Formula  Symmetry  System  Functional  Remark  Result  expt.
ordered GaP0.5Sb0.5  P3m1, No. 156  Mg_Ga defect (next to 3 P and 1 Sb), 1 out of 18  PBEsol  -  substitution energy -0.7 eV  -
anatase-type zirconium dioxide(001) slab  I41/amd, No. 141  5.4 Å thick layer  PBEsol  -  calculated smallest direct gap 3.635 eV  bulk ZrO2 (monoclinic, P21/c): smallest direct gap = 5.3 eV (electron energy loss spectroscopy)
ordered GeSb2Se1.5Te2.5  Cm, No. 8  two-dimensional (2D) nanosheet, 1L  r2SCAN  -  mean electron mass 0.14 electron masses  -
WRuO4(100) slab  Cmmm, No. 65  10.1 Å thick layer  PBEsol  -  mean distance to the nearest neighbour 1.921 Å; distance between the film's outermost nuclei 9.762 Å; shortest distance between two atoms 1.801 Å  -
ZrSn3S8  P2/m, No. 10  two-dimensional (2D) nanosheet, 2-layer  HSE06@PBE  -  calculated smallest direct gap 2.107 eV  -
CaMgSi  -  (11-20) film, about 9 Å thick (on the ordered crystal's own axes), with Sc for the outermost Mg  PBEsol  -  mean distance to the nearest neighbour 2.779 Å; height between the outermost atoms 7.544 Å; distance from a replaced site to the nearest atom of the rest of the film 2.607 Å  -
WMoC  P21212  neutral C vacancy (next to 4 Mo and 2 W), 24-atom cell  r2SCAN  -  density of states within about 0.4 eV of the Fermi level 0.507 states/eV per atom  -
TiSn3S7Te  R3m, No. 160  neutral V_Sn defect, 24-atom supercell, elemental reference states  PBEsol  doubtful: it includes the strain energy of another functional's geometry  defect formation energy 2.1 eV  -
stishovite (SiO2)  P42/mnm  (110) surface, 11.9 Å film  PBE+D3  doubtful: it includes the strain energy of another functional's geometry  surface energy 1.6 J/m²  SiO2 (amorphous, fused silica): mean surface energy = 0.3 J/m² (approximate, solid-vapour)
ordered PtPdSe3Te0.5S0.5  P1, No. 1  -  rev-vdW-DF2  -  energy of mixing from PtPdSe3S and PtPdSe3Te in the P21 structure 5.137 meV/atom  -
Cd3SSe2(110) slab  Cmc21, No. 36  8.5 Å thick layer  PBE  -  surface energy 0.3 J/m²  -
HfNb2C3  C2/m, No. 12  -  PET-OMAD-S (machine-learned potential)  -  energy of formation -0.8 eV per atom  -